Simulation summary

Al4As3GaN2 (R3m) by LDA -> average volume per atom 17.1 A^3/atom
AuHfNbTa (F-43m) by SevenNet-l3i5 (machine-learned potential) -> average volume per atom 19.0 A^3/atom
Na2PS4Tl (I-42m) by r²SCAN -> average volume per atom 24.9 A^3/atom
AgAlSe2 (P-4m2), biaxial ε∥ = +2.4%, (001) plane by r²SCAN -> average volume per atom 25.0 A^3/atom; vs measured: unstrained AgAlSe2 (I-42d): volume = 23.83 Å³/atom (diffraction)
L12 InPt3 (Pm-3m), [001] axis strained uniaxially by +3.6% by GGA-PBEsol -> average volume per atom 16.1 A^3/atom; vs measured: unstrained InPt3 (Pm-3m): volume = 15.86 Å³/atom (diffraction)
AlGaNP (P1) by r2SCAN+D3(BJ) -> average volume per atom 15.1 A^3/atom
CdHgMg2Se4 (I-4) by SevenNet-0 (machine-learned potential) -> average volume per atom 28.7 A^3/atom
HP-Bi2O3 by HSE -> average volume per atom 16.3 A^3/atom; vs measured: Bi2O3 (P-421c): volume = 16.88 Å³/atom (diffraction)
Se5Sn3Te (R3) by LDA -> average volume per atom 25.6 A^3/atom
NbTa5 (Cmmm) by HSE -> average volume per atom 18.1 A^3/atom
AuGa2Mg4Pt3 (C2), biaxial ε∥ = +2%, (001) plane by WC -> average volume per atom 18.2 A^3/atom
Cd3HgSe4 (R3m) by GGA-PBEsol -> average volume per atom 28.3 A^3/atom